Relaxed structures from a DFT study of interstitial Zn in AlSb (F-43m)

They can include metastable forms and reference structures, such as a clean host or a free molecule. Learned potentials proposed many of the starting structures, and made any amorphous part.

A periodic cell (Al27Sb27Zn, charge +2), relaxed in r2SCAN+rVV10:
55
Lattice="9.2372 0 -9.2372 0 9.2372 -9.2372 9.2372 9.2372 0" pbc="T T T"
Sb 10.741 10.762 -16.95
Sb 13.82 13.852 -16.934
Sb 16.913 16.933 -16.934
Al 12.266 9.232 -15.418
Al 18.458 15.41 -15.411
Sb 10.758 7.695 -13.853
Sb 7.665 10.791 -13.85
Sb 13.829 10.789 -13.852
Sb 10.758 13.849 -13.866
Sb 13.837 16.937 -13.853
Zn 13.827 13.848 -13.838
Sb 16.916 13.857 -13.839
Al 9.216 9.244 -12.351
Al 12.305 6.162 -12.323
Al 15.397 9.233 -12.29
Al 18.466 12.285 -12.285
Al 6.21 6.23 -12.245
Al 12.231 12.258 -12.249
Sb 10.765 4.629 -10.788
Sb 13.833 7.696 -10.78
Sb 4.599 10.792 -10.788
Sb 16.928 10.764 -10.764
Sb 7.672 13.86 -10.78
Sb 13.848 13.852 -10.777
Sb 10.755 16.935 -10.777
Sb 7.732 7.761 -10.705
Sb 10.712 10.739 -10.733
Al 12.262 3.049 -9.249
Al 9.214 6.109 -9.233
Al 15.388 6.173 -9.24
Al 6.09 9.249 -9.224
Al 12.33 9.242 -9.237
Al 9.21 12.346 -9.232
Al 15.406 12.284 -9.224
Al 12.277 15.41 -9.235
Sb 10.695 7.75 -7.751
Sb 7.664 4.626 -7.682
Sb 4.592 7.691 -7.688
Sb 7.706 10.743 -7.726
Sb 13.829 10.791 -7.685
Sb 10.759 13.858 -7.694
Al 9.206 3.045 -6.188
Al 3.064 3.097 -6.15
Al 12.23 6.225 -6.221
Al 15.394 9.243 -6.177
Al 6.192 12.27 -6.209
Al 6.128 6.162 -6.146
Al 9.208 9.243 -6.116
Sb 4.598 4.628 -4.616
Sb 7.67 7.693 -4.613
Sb 10.766 10.79 -4.622
Al 6.132 3.097 -3.082
Al 9.215 6.171 -3.062
Al 12.275 9.243 -3.059
Al 9.214 9.213 0
